DFT results

Formula  Symmetry  Case  Theory  Result  experimental value
WReS2Se2  P-6m2  -  rev-vdW-DF2  average volume per atom 19 Å³ per atom  -
indium gallium aluminum arsenide InGa2AlAs4  R3m  -1% [0001] uniaxial strain  PBE+D4  calculated minimum direct band gap 0.229 eV  -
Th2Co17  R-3m  -  DFT (r2SCAN)  magnetization M 1.4 μ_B/atom  saturation moment per atom 1.27 μB (Th2Zn17 type, 0 K)
TaMo4CN4  P-6m2  on the lattice of TaNb4CN4  DFT (PBE)  mean density of states in a window of roughly ±0.2 eV centred on EF 0.479 states/eV per atom  -
tantalum sulfide TaS2  -  ultrathin sheet  WC+SOC  mean density of states in a window of roughly ±0.2 eV centred on EF 0.513 states/eV per atom  -
HfPtSSe3  P3m1  -  PBE+D3(BJ)  mean density of states in a window of roughly ±0.2 eV centred on EF 0.107 states/eV per atom; Hill-averaged shear modulus GH 28.39 GPa; modulus of elasticity (Hill average) 69.30 GPa; elastic tensor component C11 138.6 GPa; elastic tensor component C12 35.84 GPa; elastic tensor component C13 16.17 GPa  -
hafnium niobium molybdenum nitride HfNb2Mo3N6  P3m1  -  DFT (PBE)  mean density of states in a window of roughly ±0.4 eV centred on EF 0.396 states/eV per atom  -
intermetallic ZrMn6Sn6  P6/mmm  -  CHGNet 0.3.0 (machine-learned potential)  average volume per atom 17 Å³ per atom  -
chromium platinum sulfide CrPtS4  P2/m  -  rev-vdW-DF2  crystal density 5.944 g/cm^3; average nearest-neighbour interatomic distance 2.369 Å; unit cell dimension a 5.002 Å; b-axis lattice constant 3.498 Å; c 5.992 Å; β angle of the conventional unit cell 90.33 degrees  -
intermetallic LuIn3  Pm-3m  -  r2SCAN+D3(BJ)  bulk modulus 65 GPa  -
chromium vanadium oxide CrVO3  R3c  (0001) biaxial strain, ε = +0.5%  DFT (PBEsol)  average volume per atom 9 Å³ per atom  -
tin sulfide SnS2  -  ultrathin sheet, ε_biax = +1.5% in plane  rSCAN  electron affinity 5.3 eV  -
NdGeSi  Imma  (001) biaxial strain, ε = -1.5%  DFT (PBE)  average volume per atom 22 Å³ per atom  -
TaNb2N3  P21/m  -2% uniaxial strain along [001]  PET-OMat-S (machine-learned potential)  energy difference ΔE with respect to the unstrained lattice 3.063 meV atom⁻¹; uniaxial tensile stress (negative in compression) -4.522 GPa  -
beta-V2H  C2/m  (001) biaxial strain, ε = +3%  PBE+rVV10L  mean density of states in a window of roughly ±0.2 eV centred on EF 0.671 states/eV per atom; ⟨vF⟩ 3.542 10⁵ m/s  -
indium telluride InTe  P6_3/mmc  -  vdW-DF-cx  calculated bandgap 0.3 eV  InTe (P63/mmc): band gap 1.8 eV (film, 2 layers, scanning tunnelling spectroscopy)
Sn3Si3C4Ge2  P3m1  -  DFT-LDA  average volume per atom 16 Å³ per atom  -
strontium platinum germanide SrPtGe3  I4mm  -  DFT (PBEsol)  mean density of states in a window of roughly ±0.2 eV centred on EF 0.323 states/eV per atom  -
barium calcium titanium oxide BaCaTi2O6  P4/mmm  -  hybrid DFT (HSE06)  calculated minimum direct band gap 3.651 eV  -
intermetallic Cu6AlSn  Pmm2  -  SCAN  mean density of states in a window of roughly ±0.2 eV centred on EF 0.266 states/eV per atom  -
SnCd3Se2Te2  C2/m  -  DFT (r2SCAN)  formation energy from the elements -0.5 eV/atom  -
Si2CGe  Pm  1.5 GPa  GFN1-xTB (tight binding)  average volume per atom 17 Å³ per atom  -
Hf2VWSi4  Pmmm  -  DFT (r2SCAN)  mean density of states in a window of roughly ±0.2 eV centred on EF 0.642 states/eV per atom  -
intermetallic Ag2NiSn  P4/nmm  (001) biaxial strain, ε = -4.5%  DFT-LDA  calculated bandgap 0.0 eV  -
tantalum phosphide TaP  P-6m2  (0001) biaxial strain, ε = +1.2%  DFT (PBE)  average volume per atom 16 Å³ per atom  -
CdGeCS  Pmm2  -  DFT (PBEsol)  formation energy from the elements 0.3 eV/atom  -
indium gallium aluminum arsenide InGa3AlAs5  Imm2  -  SevenNet-0 (machine-learned potential)  Debye temperature from elastic wave velocities 255.4 K  -
FeB-type HfSi  Pnma  -  DFT-LDA  average volume per atom 16 Å³ per atom  volume 16.97 Å³/atom (diffraction)
SrZn2N2  P2/m  -1.6% uniaxial strain along [100]  PET-MAD-S 1.6 (machine-learned potential)  energy difference ΔE with respect to the unstrained lattice 1.320 meV atom⁻¹; uniaxial tensile stress (negative in compression) -1.788 GPa  -
ZnLa2O4  I4/mmm  -  DFT (PBEsol)  hole conductivity effective mass (directional harmonic mean) 0.673 mₑ; Hill-averaged shear modulus GH 61.36 GPa; modulus of elasticity (Hill average) 162.4 GPa; elastic tensor component C11 250.2 GPa; elastic tensor component C12 85.26 GPa  -
SnGe2SiO8  Imm2  -  DFT (PBEsol)  average volume per atom 10 Å³ per atom  -
barium strontium hafnium oxide Ba2SrHf3O9  Cmmm  -  SevenNet-0 (machine-learned potential)  formation energy from the elements -3.4 eV/atom  -